| crystal | space group | system | theory | remark | result | experiment |
|---|---|---|---|---|---|---|
| C14 ZrMn2 | P63/mmc | - | r²SCAN | - | magnetic moment 0.7 μB/atom | - |
| AlGa3N4 | P3m1 | -0.75% uniaxial strain along [11-20] | AM05 | - | calculated lowest direct bandgap 2.323 eV | AlGa3N4 (alloy, P63mc): band gap 3.95 eV (film, 106 nm, 300 K, spectroscopic ellipsometry) |
| TaRuIrCo | Pmmm | - | MACE-MPA-0 (machine-learned potential) | - | lowest optical phonon frequency at Γ (imaginary shown as negative) 97.51 cm⁻¹ | - |
| HfVMo$_2$ | P2/m | - | r²SCAN | without LO-TO splitting | ω$_{max}$(Γ) 267 cm⁻¹ | - |
| YAlO$_3$ (yttrium monoaluminate) | R-3c | - | GGA-PBE | doubtful: the cell is unstable against strain in DFT | elastic modulus C$_{11}$ 250.8 GPa; elastic modulus C$_{12}$ 264.6 GPa; elastic modulus C$_{13}$ 84.74 GPa; elastic modulus C$_{33}$ 348.7 GPa; elastic modulus C$_{44}$ 110.9 GPa | - |
| ordered GeS$_{0.5}$Se$_{0.5}$ | - | 2D sheet | WC | without LO-TO splitting | ω$_{max}$(Γ) 320 cm⁻¹ | - |
| SiGe | P3m1 | +2% uniaxial strain along [0001], other dimensions held | HSE | - | calculated bandgap 1.0 eV | Si0.5Ge0.5 (alloy, amorphous): optical gap 1.45 eV (film, hydrogenated a-Si,Ge:H, about 50 at.% Ge, glow discharge, Tauc plot) |
| FePtPdNi | Pmmm | ε_[001] = +2%, uniaxial | PET-OMat-S (machine-learned potential) | - | mean atomic volume 14 Å³ per atom | - |
| Bi2O3 | P-3m1 | - | DFT-LDA | - | conduction-band effective mass 0.27 m₀ | - |
| 2H-WTe2 | P63/mmc | +0.75% uniaxial strain along [1-100] | rVV10 | - | unit cell dimension a 3.616 Å; unit cell dimension c 14.23 Å; density ρ 9.086 g cm⁻³; average nearest-neighbor distance 2.768 Å; minimum first-shell distance around Te 2.768 Å; first-shell Te bond distance (max.) 2.774 Å | unstrained WTe2 (Pmn21): density 9.43 g/cm³ |
| L12 TaIr$_3$ | - | - | GGA-PBE | - | mean atomic volume 15 Å³ per atom | volume 14.67 Å³/atom (diffraction) |
| Li$_6$S$_2$HI | C2 | +3% biaxial strain in (001), no Poisson relaxation | GGA-PBEsol | - | calculated lowest direct bandgap 3.558 eV | - |
| ordered Sb$_2$Se$_{1.5}$Te$_{1.5}$ | Pm | - | PBE+D3(BJ) | doubtful: the gap is so narrow that the bands may be inverted | conduction-band effective mass 0.30 m₀ | - |
| WC-type niobium(III) nitride | - | - | optB88-vdW | without LO-TO splitting | ω$_{max}$(Γ) 537 cm⁻¹ | - |
| V$_6$CN$_5$ | P2/m | - | GGA-PBEsol | - | average DOS within approximately ±0.4 eV of the Fermi level 0.746 states/eV per atom | - |
| cubic lanthanum aluminum oxide | Pm-3m | shear strain of +1.12% between the [001] and [110] directions | GGA-PBE | - | calculated bandgap 3.5 eV | unstrained LaAlO3 (perovskite): band gap 5.6 eV (d-state bandgap) |
| VF2 | P42/mnm | +0.5% biaxial strain in the (001) plane | mBJ | - | magnetic moment 1.0 μB/atom | - |
| sudburyite (palladium monoantimonide) | - | (10-10) biaxial strain, ε = +3% | GGA-PBE | - | mean atomic volume 22 Å³ per atom | unstrained PdSb (P63/mmc): volume 20.10 Å³/atom (diffraction) |
| body-centered cubic molybdenum | - | - | GGA-PBE | - | mean atomic volume 16 Å³ per atom | volume 15.58 Å³/atom (diffraction) |
| SnGeSSe | - | 2D sheet, under an in-plane biaxial strain of +1% | DFT-LDA | - | strain energy per atom 1.524 meV atom⁻¹; average in-plane stress σ$_{2D}$ (+ tensile, − compressive) 0.649 N/m | - |
| ordered Ta$_{0.25}$Nb$_{0.75}$N | R-3m | at p = 7.5 GPa | r2SCAN+SOC | - | average DOS within approximately ±0.2 eV of the Fermi level 0.423 states/eV per atom | - |
| PtGe$_2$ (platinum digermanide) | Pnnm | (001) biaxial strain, ε = -1% | GGA-PBEsol | - | average DOS within approximately ±0.2 eV of the Fermi level 0.366 states/eV per atom; strain energy per atom 2.744 meV atom⁻¹; half-trace of the in-plane stress tensor (compression negative) -2.442 GPa | - |
| YNbO$_4$ (yttrium orthoniobate) | P-4m2 | - | SevenNet-0 (machine-learned potential) | - | mean atomic volume 12 Å³ per atom | YNbO4 (C2/c): volume 12.36 Å³/atom (diffraction) |
| BaAl$_2$SnO$_6$ | R32 | at p = 2.5 GPa | GGA-PBEsol | - | unit cell dimension a 5.329 Å; unit cell dimension c 13.29 Å; density ρ 6.185 g cm⁻³; average nearest-neighbor distance 1.994 Å; minimum first-shell distance around O 1.848 Å; first-shell O bond distance (max.) 2.058 Å | - |